DFT results

Cs2TlIrCl6 (space group Fm-3m) by DFT-r2SCAN -> min. optical phonon freq. at Γ (imag. as negative) 31.93 cm⁻¹
hafnium tungsten niobium silicide HfW2NbSi4 (space group Pm) by MACE-MPA-0 (machine-learned potential) -> min. optical phonon freq. at Γ (imag. as negative) 59.18 cm⁻¹
TaNbAsP (space group Pc), +1% biaxial strain in the (010) plane by SOGGA -> min. optical phonon freq. at Γ (imag. as negative) 115.8 cm⁻¹
HfZrV2Ge2 (space group I4mm) by HISS -> min. optical phonon freq. at Γ (imag. as negative) 117.9 cm⁻¹
Y3Sb2Se (space group P-3m1) by DFT-PBEsol -> min. optical phonon freq. at Γ (imag. as negative) 86.50 cm⁻¹, phonon-limited basal-plane resistivity at 300 K 26.03 micro-ohm cm, phonon-limited electrical resistivity ρc at 300 K 38.78 micro-ohm cm, electron-phonon coupling constant λ 0.268, electron mean free path (EMFP) at 300 K 9.192 nm
La2Mn2O3Te2 (space group Immm) by PET-OMat-S (machine-learned potential) -> min. optical phonon freq. at Γ (imag. as negative) 38.92 cm⁻¹
zinc tin antimonide ZnSnSb2 (space group P-4m2) by DFT-r2SCAN -> min. optical phonon freq. at Γ (imag. as negative) 47.55 cm⁻¹, average lattice thermal conductivity at 300 K 14.62 W/mK, lattice thermal conductivity perpendicular to the c axis at 300 K 14.96 W/mK, c-axis phonon thermal conductivity κph at T = 300 K 13.92 W/mK, orientation-averaged phonon thermal conductivity at 300 K for isotopically pure material 15.07 W/mK; vs observed: ZnSnSb2 (I-42d): thermal conductivity 4.1 W/(m K) (polycrystal, 85% dense, 295 K, less the electrons' part, laser flash)
cadmium zinc telluride CdZn2Te3 (space group Cc), -0.75% biaxial strain in the (001) plane by DFT-r2SCAN -> min. optical phonon freq. at Γ (imag. as negative) 36.65 cm⁻¹, average electronic part of the relative permittivity 7.768, directionally averaged long-wavelength refractive index 2.787
calcium nitride Ca3N2 (space group P-3m1), -1.2% biaxial strain in the (10-10) plane by SOGGA -> min. optical phonon freq. at Γ (imag. as negative) 119.2 cm⁻¹
NaICl2 (space group C2/c) by PBE0 -> min. optical phonon freq. at Γ (imag. as negative) 31.42 cm⁻¹
In3Al2P4Bi (space group R3m) by PET-MAD-S 1.6 (machine-learned potential) -> min. optical phonon freq. at Γ (imag. as negative) 33.44 cm⁻¹
Cd2HgSTe2 (space group Imm2) by DFT (LDA) -> min. optical phonon freq. at Γ (imag. as negative) 22.35 cm⁻¹